Calculated properties

Crystal; Space group; Case; Functional; Remark; Result; expt.
MgCdGe₂O₆; #146; -; GGA-PBEsol; -; m_h* (harmonic average over directions) 2.317 m0; -
ordered PbS₀.₅Se₀.₅; -; ultrathin sheet, under an in-plane biaxial strain of +0.5%; LDA; -; "elastic strain energy 0.576 meV/atom; average in-plane stress (tensile positive) 0.449 N/m"; -
hcp Y; P63/mmc; +2.4% biaxial strain in the (0001) plane; GGA-PBEsol; -; V/N 32 A^3/atom; unstrained Y (P63/mmc): volume = 33.01 Å³/atom (diffraction)
Ca₂AsCl; #156; -; PET-MAD-S 1.6 (machine-learned potential); -; min. optical phonon freq. at Γ (imag. as negative) 90.40 cm⁻¹; -
Sb₂Te₂Se; -; ultrathin sheet; GGA-PBE; -; CBM depth below vacuum 4.0 eV; -
In3P2As; I-4m2; -; PET-OMat-S (machine-learned potential); -; V/N 27 A^3/atom; -
LaYTa2O8; C2; -; LDA; doubtful: it includes the strain energy of another functional's geometry; E_form -3.6 eV per atom; -
yttrium scandate; #148; -; r²SCAN; -; "elastic tensor component C33 221.8 GPa; elastic tensor component C44 76.13 GPa; Voigt-Reuss-Hill Poisson ratio ν_VRH 0.307; longitudinal sound velocity v_l (polycrystalline) 7.551 km/s; polycrystalline shear wave velocity 3.984 km/s; θ_D from elastic constants 562.5 K"; -